DFT results

Crystal & Symmetry & System & Theory & Remark & Result & experimental value \\
\hline
Li₂Ga₂SeSTe₂ & #1 & - & rev-vdW-DF2 & - & hole eff. mass (directional harmonic avg.) 0.396 m₀ & - \\
Fe₂NiPb & #216 & - & PBEsol & - & bulk modulus B 153 GPa & - \\
RbNaZnF₆ & #149 & - & optPBE-vdW & doubtful: a missing or small moment may come from starting with too little spin, or none & formation enthalpy -2.10 eV atom⁻¹ & - \\
Zr₃FeO & #221 & - & AM05+SOC & not the ground state & electronic density of states near the Fermi level (within about 0.2 eV) 0.995 states/eV per atom; maximum local spin moment 2.636 Bohr magnetons; magnitude of the largest atomic orbital magnetic moment 0.092 Bohr magnetons & - \\
CaPd₃Ge & #99 & - & vdW-DF3-opt1 & - & electronic density of states near the Fermi level (within about 0.2 eV) 0.250 states/eV per atom & - \\
MgTa2C & P63/mmc & - & PBEsol & - & electron-phonon resistivity at 300 K 34.7 uOhm cm & - \\
Nb₂NiSi₂ & #127 & - & PET-OMat-S (machine-learned potential) & without LO-TO splitting & highest Γ-point phonon frequency 495 1/cm & - \\
CsLiTe & P4/nmm & - & MACE-MPA-0 (machine-learned potential) & - & formation enthalpy -1.08 eV atom⁻¹ & - \\
Hf₃ZrTa₄N₄ & #107 & - & PBEsol & - & bulk modulus B 237 GPa & - \\
LiAgIn2Se3Te & P1 & - & vdW-DF-cx & - & calculated VBM–CBM gap 0.77 eV & - \\
InAl3Sb4 & P-43m & at 3 GPa & DD-PBE0 & - & calculated direct gap E_g,dir 1.280 eV & - \\
MoPt & #123 & - & LDA (VWN) & - & electronic density of states near the Fermi level (within about 0.2 eV) 0.898 states/eV per atom; Fermi-surface average of v_F 4.516 10⁵ m/s & - \\
Rb₂ZrCl₄Br₂ & #139 & in the Rb₂TiCl₄Br₂ lattice & r²SCAN & - & calculated VBM–CBM gap 3.43 eV & unstrained Rb2ZrCl4Br2 (alloy, Fm-3m): optical gap = 3.78 eV (optical band gap) \\
β-GaS & P63/mmc & - & PET-OMat-S+D3(BJ) (machine-learned potential) & - & lowest q = 0 optical phonon frequency ν_opt (minus sign if imaginary) 26.04 1/cm & - \\
KAuCl2 & C2/m & - & PBEsol & - & mean clamped-ion dielectric constant 2.435; zero-frequency electronic refractive index (directional average) 1.560 & - \\
lanthanum orthoantimonate & #88 & - & SG4 & - & lowest q = 0 optical phonon frequency ν_opt (minus sign if imaginary) 70.28 1/cm & - \\